Computed values

Q: What does GGA-PBEsol give for NbFeNi₂ (P4/mmm, #123)?
A: The density of states within about 0.4 eV of the Fermi energy is 0.792 states/eV per atom, the spin polarization around the Fermi energy is -48.46 %, the largest atomic spin magnetic moment is 0.893 μ_B, the magnetocrystalline anisotropy energy (positive for an easy axis) is 0.003 meV/atom, the E_MCA/V (easy axis positive) is 0.038 MJ/m³ and the orbital part of the moment on the most strongly magnetic element is 0.035 μ_B.

Task: estimate the PET-OMat-S (machine-learned potential) result for PdB (Pnma) (remark: doubtful: it relaxed to a cell whose proportions differ from the given one's by over 8%).
Answer: mean atomic volume 11 Å³ per atom

Q: What does MACE-MPA-0 (machine-learned potential) give for Sr₃CaCuAgSb₂ (Pm, #6) (superlattice with 2/2 periodicity)?
A: The Voigt–Reuss–Hill shear modulus is 16.57 GPa, the Young's modulus E in the Hill approximation is 42.26 GPa, the ν_VRH is 0.276, the polycrystalline P-wave velocity is 3.284 km/s, the transverse acoustic velocity vT in polycrystalline form is 1.828 km/s and the Debye temperature derived from elastic moduli is 194.9 K.

Q: What does DFT-LDA give for AlTe (Fm3̄m, #225) (remark: doubtful: it includes the strain energy of another functional's geometry)?
A: The E_form is -0.3 eV per atom.

Q: What does DFT-LDA give for Ga₂SnBi₂ (I4/mmm, #139)?
A: The density of states within about 0.4 eV of the Fermi energy is 0.481 states/eV per atom.

Q: What does r²SCAN give for orthorhombic TiNiSi (Pnma, #62)?
A: The density of states within about 0.4 eV of the Fermi energy is 0.474 states/eV per atom.

Task: estimate the MACE-MPA-0 (machine-learned potential) result for TiTaCo (Fmmm, #69).
Answer: E_form -0.3 eV per atom

Task: estimate the PET-OMAD-S (machine-learned potential) result for VWIr4 (P2/c) (2 + 2 superlattice).
Answer: E_form -0.3 eV per atom

Q: What does DFT-LDA give for rock-salt PbSe?
A: The Voigt–Reuss–Hill shear modulus is 32.66 GPa, the Young's modulus E in the Hill approximation is 82.65 GPa, the single-crystal elastic constant C11 is 152.4 GPa, the single-crystal elastic constant C12 is 11.78 GPa, the single-crystal elastic constant C44 is 18.43 GPa and the ν_VRH is 0.265.
When PbSe (Fm-3m) is measured, the shear modulus is 26.2 GPa (isotropic average of measured elastic constants), the Young's modulus is 64.8 GPa, the C11 is 124 GPa (300 K), the C12 is 19.8 GPa (rock salt, 195.8 K), the C44 is 16 GPa (cubic) and the Poisson's ratio is 0.29 (rock salt, ultrasonic sound velocity).

Q: What does rVV10 give for a sheet of Mg₂Ga₂S₅ (bilayer, parallel stacking, S over Ga)?
A: The bilayer binding energy is 0.319 J/m2.

Task: estimate the MS2 result for HfZrB₄ (P6/mmm, #191) (superlattice with 2/2 periodicity).
Answer: density of states within about 0.4 eV of the Fermi energy 0.096 states/eV per atom

Q: What does GGA-PBEsol give for LaCeCu₂Si₂ (P6̄m2, #187) (superlattice with 2/2 periodicity)?
A: The magnetic moment is 0.1 μB per atom.